Computed values

Compound	Space group	System	Method	Atomic volume [A^3/atom]	measured
Ga1 Ni2	P63/mmc, #194	-	MACE-MPA-0 (machine-learned potential)	11.9	-
N3 Sc2 Y1	C2/c, #15	-	r2SCAN	12.6	-
Hf1 O6 Pb2 Zr1	Amm2, #38	pressurized to 12 GPa	PBE	13.7	-
In2Ga2SbBi3	Pm	-	optB88-vdW	30.3	-
Y3InC	Pm-3m	-	PBEsol	23.0	-
In1 N4 Sc3	Pmm2, #25	-	r2SCAN	13.7	-
In4As3Sb	Cm	+2% biaxial strain in the (001) plane	PET-OMat-S (machine-learned potential)	32.1	-
TaVCo6	P-6m2	at 4 GPa	PBEsol	10.8	-
HgZnTe2	P-4m2	-	PBEsol	31.0	-
CuPt-type Ga2AsSb	-	-	PET-MAD-S 1.6 (machine-learned potential)	25.8	-
Ta5 W3	Cmm2, #35	-	PBEsol	16.8	-
LaZn2Pt3	Cmmm	+0.8% uniaxial strain along [010]	PET-OMat-S (machine-learned potential)	18.5	-
C1 N1 Nb1 Zr1	P4/mmm, #123	-1% [001] uniaxial strain	PBEsol	11.4	-
GeBiGaTe4	I-4m2	-	PBE	32.0	-
bismuth oxyfluoride	R-3m, #166	-	SevenNet-l3i5+D3(BJ) (machine-learned potential)	15.4	BiOF (P4/nmm): volume = 14.66 Å³/atom (diffraction)
RuPdTiSi6	P3m1	-	LDA	15.2	-